Ge3N4 (space group P31c) was studied in HSE06@PBE, where its calculated band-gap energy equals 3.68 eV.
Within PET-OMat-S (machine-learned potential), AlGa3AsP2Sb (space group Aem2) is found to have a G_VRH of 39.25 GPa, a VRH-averaged elastic modulus E of 97.41 GPa, a max. Γ phonon freq. (computed cell) of 399.7 cm⁻¹ and a ΔE relative to the Pmm2 configuration of -13.72 meV per atom.
rutile GeO2 (space group P42/mnm) was studied in DFT-PBE, where its calculated band-gap energy equals 1.20 eV. Experimentally, GeO2 (P42/mnm) has a band gap of 4.68 eV (rutile, 10 K, optical absorption).
Within DFT-PBE, YRe2SiC (space group Cmcm) (-1% biaxial strain in the (001) plane) is found to have a volume per atom of 15.5 Å³ per atom.